{"compound": "TaMo3Se8", "space_group": "Pm", "system": "Bi substituting for Mo (site 3 of 3), 1 in 6", "method": "rVV10", "substitution energy [eV]": 3.48}
{"compound": "orthorhombic vanadium(V) oxide", "space_group": "Pmmn", "lab value": "optical gap 2.38 eV (orthorhombic layered (Pmmn), optical reflectance)", "method": "evGW0@r2SCAN", "calculated widest gap in the density of states around E_F [eV]": 4.000, "calculated electronic gap between occupied and empty levels [eV]": 4.000}
{"compound": "orthorhombic iron disilicide (FeSi2)", "space_group": "Cmce", "system": "substitutional W on the Fe site (site 1 of 2), 12.5% W doping", "method": "HSE", "cell parameter a [Å]": 9.797, "b [Å]": 7.773, "c-axis length [Å]": 7.862, "average distance from the dopant site to its 8 nearest neighbors [Å]": 2.480, "per-atom volume change ΔV/V_0 [%]": 3.539}
{"compound": "BaZnIn3", "space_group": "I4mm", "system": "(100) surface, 9.4 Å film", "method": "r2SCAN+rVV10", "surface energy per unit area [J/m^2]": 0.86}
{"compound": "trigonal Sr2NiCu3Si2", "space_group": "P3m1", "method": "GGA-PBEsol", "remark": "without LO-TO splitting", "highest optical phonon frequency at Γ [cm⁻¹]": 347}
{"compound": "V6GeSb", "space_group": "Pm-3", "system": "Zn substituting for Ge, 1 in 4", "method": "AM05", "remark": "doubtful: it includes the strain energy of another functional's geometry", "substitution energy [eV]": 1.83}
{"compound": "trigonal niobium monosulfide (NbS)", "space_group": "P-3m1", "system": "substitutional Bi on the Nb site, 1/18 substitution", "method": "GGA-PBEsol", "density of states within about 0.4 eV of the Fermi energy [states/eV per atom]": 0.605}
{"compound": "rhombohedral SrCa8Sb6", "space_group": "R-3", "system": "neutral Sb monovacancy, pure-element reservoirs, 30-atom supercell", "method": "r²SCAN", "defect formation enthalpy ΔH_f [eV]": 4.09}
{"compound": "monoclinic In2TeSe", "space_group": "Cm", "system": "2D form, 2-layer-thick film", "method": "rVV10", "remark": "doubtful", "CBM depth below vacuum [eV]": 4.51}
{"compound": "Ca2AgSi3", "space_group": "Fmmm", "system": "Pd substituting for Ag, 1 in 4", "method": "rev-vdW-DF2", "density of states within about 0.4 eV of the Fermi energy [states/eV per atom]": 0.250}
{"compound": "tetragonal RuCuAl3(110) slab", "space_group": "I4mm", "system": "8.8 Å thick layer", "method": "GGA-PBEsol", "remark": "doubtful", "density of states within about 0.2 eV of the Fermi energy [states/eV per atom]": 0.393}
{"compound": "trigonal Rh3NiAl6(11-20) slab", "space_group": "P3m1", "system": "8.2 Å thick layer", "method": "HSE", "calculated band-gap energy [eV]": 0.00}
{"compound": "hexagonal Ca2AgAuAs2(11-20) slab", "space_group": "P-6m2", "system": "8.8 Å thick layer", "method": "PET-MAD-S 1.6 (machine-learned potential)", "surface energy per unit area [J/m^2]": 0.86}
{"compound": "orthorhombic HfTiZr2Co2Si4", "space_group": "C222", "method": "r²SCAN", "mean separation ⟨d⟩ between titanium and its 8 closest neighbors [Å]": 2.569}
{"compound": "lanthanum(III) bromide (LaBr3)", "system": "(0001) slab, ca. 11 Å thick, outermost bromine exchanged for iodine", "method": "HSE", "calculated band-gap energy [eV]": 3.86}
{"compound": "monoclinic Ba6SrCa5Mg4", "space_group": "C2/m", "method": "GGA-PBEsol", "atomic volume [A^3/atom]": 42.7}